Simulation summary

crystal  symmetry  system  experiment  functional  calculated minimum direct band gap [eV]
TlCu3Se2  -  (100) film, about 14 Å thick, with S for the outermost Se  -  HSE  1.067
Cd₃HgS₄  Pmn2₁, #31  -  -  HSE  1.744
AcTlSe₂  R3̄m, #166  (112̄0) facet, 11.3 Å film  -  sX-LDA  1.548
Pt4S2Se3Te3  Cm  sheet, 1 layer  -  HISS  1.313
Pt₃TeS₄Se  R3, #146  two-dimensional (2D) nanosheet, 2 layers  -  rVV10  0.540
FrYO₂  P6₃/mmc, #194  (112̄0) facet, 7.1 Å film  -  HISS  3.378
KAuBr₃  -  slab model of the (100) surface, about 11 Å thick (on the ordered crystal's own axes), with I for the outermost Br  -  r²SCAN  0.656
In₄GaAs₅  I4̄, #82  (100) facet, 19.0 Å film  In0.8Ga0.2As (alloy, zinc blende, F-43m): band gap 0.52 eV (film, 300 K, photoluminescence)  HSEsol  1.187
CsLaTe2  R3m  (11-20) surface, 9.3 Å film  -  HSE  2.506
MgCd₄O₅  I4/m, #87  (001) facet, 9.2 Å film  -  HSE12  2.335
Ba₃In₂O₄S₂  I4/mmm, #139  (101) facet, 4.2 Å film  -  HSE  2.102
Bi2O2ClBr  P4mm  -  -  r2SCAN+rVV10  3.053
Ag₂TeCl₆  R3̄, #148  -  -  HSE06+D3(BJ)  3.496
NaCuBrI  P3m1, #156  (112̄0) facet, 8.7 Å film  -  HISS  3.901
InGaS2  Cm  sheet, 2 layers  -  HSE03  2.893
CsAuSe3  C2/c  (001) surface, 14.1 Å film  -  HISS+SOC  2.735